Task: estimate the HSE06+D3(BJ) result for WO₂ (C2/c).
Answer: volume per atom 11 Å³ per atom
As measured, WO2 (P21/c) has a volume of 11.09 Å³/atom (diffraction).

Q: What does HSE06 hybrid DFT give for In₄N₂PSb (P3m1) (-1% (0001) biaxial strain)?
A: The volume per atom is 22 Å³ per atom.

Q: What does GGA-PBEsol give for CoNiCu₂ (I4̄m2)?
A: The volume per atom is 11 Å³ per atom.

Task: estimate the SevenNet-0+D3(BJ) (machine-learned potential) result for Zn₃SeTe₂ (Cc).
Answer: volume per atom 26 Å³ per atom

Task: estimate the HSE06 hybrid DFT result for GaB₃N₃As (R3m).
Answer: volume per atom 9 Å³ per atom

Task: estimate the rev-vdW-DF2 result for Mg₂RhIn₃ (R3̄m).
Answer: volume per atom 21 Å³ per atom

Task: estimate the HSE06 hybrid DFT result for Fr₃HCl₂ (P3̄m1).
Answer: volume per atom 43 Å³ per atom

Q: What does GGA-PBEsol give for ZnFeP₂O₇ (P1)?
A: The volume per atom is 11 Å³ per atom.

Task: estimate the AFQMC result for zinc-blende BeS (F4̄3m) (at a pressure of 1.5 GPa).
Answer: volume per atom 14 Å³ per atom

Q: What does HSE06 hybrid DFT give for Mn₂CoAl (F4̄3m) (uniaxial strain ε = +1% along [001])?
A: The volume per atom is 13 Å³ per atom.

Q: What does PET-OMat-S (machine-learned potential) give for ZnAlSbTe (R3m) (uniaxial strain ε = -2% along [11̄00])?
A: The volume per atom is 30 Å³ per atom.

Q: What does GGA-PBEsol give for NiCN2 (P-6m2) (at 16 GPa)?
A: The volume per atom is 8 Å³ per atom.
As measured, NiCN2 (P63/mmc) at ambient pressure has a volume of 9.98 Å³/atom (293 K, diffraction).